First-principles data

| crystal | symmetry | case | method | remark | result | measured |
|---|---|---|---|---|---|---|
| SeOF2 | P21/m | - | rev-vdW-DF2 | doubtful: two programs disagree under rev-vdW-DF2 | volume 16 Å³ per atom | SeOF2 (Pca21): volume 16.44 Å³/atom (diffraction) |
| RhPd3 | Pmmm | - | MS-PBEl | doubtful | net moment 0.0 μB per atom | - |
| Zn3PbCd6S2Te8 | P1 | - | DFT-HSE06 | - | calculated smallest direct gap 1.596 eV | - |
| Al2PAs | I-42d | - | DFT-HSE06 | - | lattice constant a 7.880 Å; lattice constant b 7.880 Å; lattice constant c 11.14 Å; density 3.071 g/cm³; mean distance to the nearest neighbour 2.394 Å | - |
| Al2TeO6 | P-31m | - | SCAN | - | volume 9 Å³ per atom | - |
| Li2MgSnTe4 | I-4 | - | DFT-PBEsol | doubtful | mean electron mass 0.56 electron masses | - |
| InBiS2 | R-3m | +1.6% biaxial strain in the (0001) plane | WC | - | density of states within about 0.2 eV of the Fermi level 0.149 states/eV per atom; energy relative to the unstrained cell 4.560 meV/atom; mean in-plane stress, positive in tension 1.699 GPa | - |
| VRh2 | I4/mmm | - | DFT-PBEsol | - | elastic constant C13 210.2 GPa; elastic constant C33 386.2 GPa; elastic constant C44 138.7 GPa; Poisson's ratio (Hill average) 0.322; longitudinal speed of sound in a polycrystal 6.152 km/s; transverse speed of sound in a polycrystal 3.154 km/s | - |
| Co4PtNi3 | C2/m | -2.25% biaxial strain in the (100) plane | mBEEF | - | net moment 1.2 μB per atom | - |
| CrAu2 | Pnma | - | DFT-HSE06 | not the ground state | calculated band gap 0.0 eV | - |
| HgGeTe | Pmn21 | at the lattice parameters of HgGeSe | DFT (LDA) | doubtful | density of states within about 0.2 eV of the Fermi level 0.412 states/eV per atom | - |
| CaZn | Pm-3m | - | PBEsol+D3(BJ) | - | elastic constant C44 39.21 GPa; Poisson's ratio (Hill average) 0.238; longitudinal speed of sound in a polycrystal 4.478 km/s; transverse speed of sound in a polycrystal 2.627 km/s; elastic Debye temperature 308.4 K | - |